- trigonal aluminum tin telluride (AlSnTe3) (P-31m): rVV10 elastic stiffness constant C33 31.01 GPa, elastic stiffness constant C44 1.29 GPa, polycrystalline Poisson's ratio ν (Hill average) 0.366
- tetragonal gallium selenide (Ga2Se3) (I4_1md), -1.2% isotropic strain within the (001) plane: DFT-r2SCAN (remark: without LO-TO splitting) maximum zone-center phonon frequency (no LO-TO splitting) 309 1/cm
- tetragonal intermetallic FeRh3Al2 (P4/mmm), +3% strain applied along the [100] axis: DFT (LDA) N(E) within ~0.2 eV of EF 0.589 states/eV per atom, spin polarization near EF -59.29 %, maximum local spin moment 3.040 μB
- trigonal indium gallium antimonide (InGa5Sb6) (P3m1): MACE-MPA-0+D3(BJ) (machine-learned potential) ΔEf -0.09 eV/atom
- stannite Cu2ZnGeSe4 (I-42m): DFT-PBEsol (remark: without LO-TO splitting) maximum zone-center phonon frequency (no LO-TO splitting) 260 1/cm
- orthorhombic PdP2O6 (Pmna), +3% strain applied along the [100] axis: MACE-MPA-0 (machine-learned potential) lowest zone-center optical phonon frequency (negative if imaginary) 54.82 1/cm
- rhombohedral Lu2SiS (R-3m): DFT-r2SCAN (remark: without LO-TO splitting) maximum zone-center phonon frequency (no LO-TO splitting) 346 1/cm
- tetragonal rubidium sodium cadmium telluride (RbNaCdTe2) (I-4m2): DFT-PBEsol Debye temperature from elastic constants 137.5 K
- tetragonal rubidium calcium chloride (Rb2CaCl4) (I4/mmm): vdW-DF-cx atomic volume 32.2 Å3/atom
- Ca2PI (P-3m1): DFT-r2SCAN atomic volume 30.7 Å3/atom [measured: Ca2PI (R-3m): volume 29.75 Å³/atom (diffraction)]
- tetragonal silver zinc oxide (Ag2ZnO4) (I4_1/a), lattice fixed to that of Ag2CdO4: DFT-r2SCAN mean nearest-neighbour distance 2.044 Å, mean Zn-site bond distance (CN = 8) 2.414 Å
- CsSr2F5 (I4/mmm): PET-MAD-S 1.6 (machine-learned potential) atomic volume 19.9 Å3/atom